Computed values

| formula | space group | system | method | remark | result | measured |
|---|---|---|---|---|---|---|
| BaCdF2Cl2 | R-3m | - | GGA-PBE | - | calculated band-gap energy 2.65 eV | - |
| Al2PSb | R3m | - | GGA-PBE | without LO-TO splitting | highest Γ-point phonon frequency 405 1/cm | - |
| CaTlFeF6 | P-31c | - | PBE+U | - | net magnetization 0.56 μB per atom | - |
| AsGa<sub>2</sub>N | Cm | -0.5% biaxial strain in the (001) plane | vdW-DF-cx | - | average volume per atom 17.0 Å³/atom | - |
| Co3Pt3Cu2 | R3m | - | GGA-PBEsol | - | density of electronic states g(E) within roughly 0.2 eV on either side of the Fermi level 0.795 states/eV per atom; spin polarisation near the Fermi level -51.04 %; largest single-site spin moment (m<sub>max</sub>) 1.962 μ_B | - |
| SnGeSi12 | R3m | - | PET-MAD-S 1.6 (machine-learned potential) | - | average volume per atom 21.3 Å³/atom | - |
| α-elemental iron | - | - | r²SCAN | - | average volume per atom 11.9 Å³/atom | volume 11.64 Å³/atom (10 K, diffraction) |
| rosiaite-type nickel(II) antimonate | P-31m | - | GGA-PBE | - | net magnetization 0.22 μB per atom | - |